Calculated properties

Q: What does DFT-r2SCAN give for MoN3Ta2 (space group R32) (under uniaxial strain of +1% in the [0001] direction) (remark: without LO-TO splitting)?
A: The ω_max(Γ) is 576 cm^-1.

Task: estimate the HISS result for MgRh5 (space group R32) (P = 12 GPa) (remark: without LO-TO splitting).
Answer: ω_max(Γ) 369 cm^-1

Q: What does HISS+SOC give for CNbTa (space group Fmmm) (remark: without LO-TO splitting)?
A: The ω_max(Γ) is 519 cm^-1.

Q: What does DFT-PBEsol give for Pt5V (space group P4/mmm) (remark: without LO-TO splitting)?
A: The ω_max(Γ) is 293 cm^-1.

Q: What does r2SCAN+rVV10 give for S2Se2SnW (space group P-3m1) (remark: without LO-TO splitting)?
A: The ω_max(Γ) is 377 cm^-1.

Task: estimate the DFT-r2SCAN result for Ca2LaO6Ru (space group P-1) (remark: not the ground state; without LO-TO splitting).
Answer: ω_max(Γ) 721 cm^-1

Q: What does DFT-PBEsol give for CsGeI6Sb (space group P312) (P = 4 GPa) (remark: without LO-TO splitting)?
A: The ω_max(Γ) is 184 cm^-1.

Q: What does DFT-PBEsol give for half-Heusler MgPtSb (space group F-43m) (remark: without LO-TO splitting)?
A: The ω_max(Γ) is 240 cm^-1.

Task: estimate the DFT-r2SCAN result for Cd2SSe3Sn2 (space group Pmm2) (remark: without LO-TO splitting).
Answer: ω_max(Γ) 185 cm^-1

Q: What does MACE-MPA-0 (machine-learned potential) give for ordered Sn0.375Si0.625 (space group R3m) (P = 4 GPa) (remark: without LO-TO splitting)?
A: The ω_max(Γ) is 430 cm^-1.

Q: What does DFT-PBEsol give for AgHg2AlTe4 (space group I-42m) (at 1.5 GPa) (remark: without LO-TO splitting)?
A: The ω_max(Γ) is 306 cm^-1.

Q: What does DFT-HSE06 give for CdF6Pb (space group R-3) ((0001) in-plane biaxial strain of +3%) (remark: doubtful: it relaxed to a cell whose proportions differ from the given one's by over 8%; without LO-TO splitting)?
A: The ω_max(Γ) is 576 cm^-1.

Q: What does DFT-PBEsol give for Cd2Cl2F4LiTl (space group I4mm) (P = 1 GPa) (remark: without LO-TO splitting)?
A: The ω_max(Γ) is 450 cm^-1.

Q: What does PET-OMAD-S (machine-learned potential) give for Cu2GaInSe4 (space group I-4) (remark: without LO-TO splitting)?
A: The ω_max(Γ) is 226 cm^-1.

Q: What does DFT-PBEsol give for B2GaP3 (space group P3m1) ((0001) in-plane biaxial strain of -1.6%) (remark: without LO-TO splitting)?
A: The ω_max(Γ) is 749 cm^-1.

Task: estimate the rVV10 result for Fe2Ga2S5 (space group P-3m1) (+1.2% uniaxial strain along [11-20]) (remark: not the ground state; without LO-TO splitting).
Answer: ω_max(Γ) 374 cm^-1

Q: What does DFT-PBEsol give for HfNi5Al4 (space group P4/mmm) (remark: without LO-TO splitting)?
A: The ω_max(Γ) is 375 cm^-1.

Task: estimate the DFT-r2SCAN result for Pt8B3C (space group P4/mmm) (remark: without LO-TO splitting).
Answer: ω_max(Γ) 473 cm^-1

Task: estimate the DFT-PBEsol result for B4CO4 (space group I-4) (remark: without LO-TO splitting).
Answer: ω_max(Γ) 1160 cm^-1

Task: estimate the DFT-HSE06 result for Al2MoPt (space group P4/mmm) ((001) biaxial strain, ε∥ = -3%, ε⊥ = 0) (remark: without LO-TO splitting).
Answer: ω_max(Γ) 386 cm^-1

Q: What does DFT-HSE06 give for MgScZr4 (space group Cmmm) (remark: without LO-TO splitting)?
A: The ω_max(Γ) is 248 cm^-1.

Task: estimate the DFT-PBEsol result for Cd3Zn3S2Se4 (space group P3m1) (+1.6% uniaxial strain along [1-100], other dimensions held) (remark: without LO-TO splitting).
Answer: ω_max(Γ) 311 cm^-1

Task: estimate the PET-OMat-S (machine-learned potential) result for Eu4Pt (space group P2/m) (remark: without LO-TO splitting).
Answer: ω_max(Γ) 114 cm^-1

Task: estimate the DFT-PBEsol result for InNbSc (space group I4mm) (remark: without LO-TO splitting).
Answer: ω_max(Γ) 234 cm^-1

Q: What does DFT-HSE06 give for Ag3Nb4 (space group P6/mmm) (remark: without LO-TO splitting)?
A: The ω_max(Γ) is 302 cm^-1.

Task: estimate the DFT-PBEsol result for A-type gadolinium(III) oxide (remark: without LO-TO splitting).
Answer: ω_max(Γ) 470 cm^-1
In the lab, Gd2O3 (Ia-3) shows a highest zone-centre phonon of 569 cm⁻¹ (powder, Raman).

Q: What does SevenNet-0 (machine-learned potential) give for As2Nb3SiZr3 (space group P-62m) (remark: without LO-TO splitting)?
A: The ω_max(Γ) is 354 cm^-1.

Task: estimate the DFT-r2SCAN result for Be2GeP4Sn (space group I-4) ((001) in-plane biaxial strain of -1%) (remark: without LO-TO splitting).
Answer: ω_max(Γ) 606 cm^-1

Task: estimate the PET-OMat-S (machine-learned potential) result for Mg2AgInSe4 (space group I-42m) (+1.5% biaxial strain in the (100) plane, other dimensions held) (remark: without LO-TO splitting).
Answer: ω_max(Γ) 256 cm^-1

Q: What does DFT-HSE06 give for FeSi2 (space group P4/mmm) (-2% uniaxial strain along [001]) (remark: without LO-TO splitting)?
A: The ω_max(Γ) is 620 cm^-1.

Task: estimate the DFT-PBEsol result for CsCdBi (space group P4/nmm) (+1.8% shear strain between [100] and [001]) (remark: without LO-TO splitting).
Answer: ω_max(Γ) 121 cm^-1

Q: What does DFT-PBEsol give for NbRu2Ta3W2 (space group Pmm2) (remark: without LO-TO splitting)?
A: The ω_max(Γ) is 238 cm^-1.